1. Al2PAsO8 in Cmmm, +1.2% shear strain between [001] and [100]: DFT-r2SCAN lowest zone-center optical phonon frequency (negative if imaginary) 191.9 1/cm
2. low-pressure magnesium boronitride, pressure: 12 GPa: DFT-PBEsol average volume per atom 11 A^3/atom; vs expt.: Mg3BN3 (P63/mmc) at ambient pressure: volume 12.46 Å³/atom (diffraction)
3. AuSn in P-6m2, on the lattice of AuAl: DFT-PBEsol (remark: doubtful) ⟨v_F⟩ 9.746 10⁵ m/s
4. Ir₂EuBaGe₆ in Amm2, orthorhombic: DFT-PBEsol lowest zone-center optical phonon frequency (negative if imaginary) 70.17 1/cm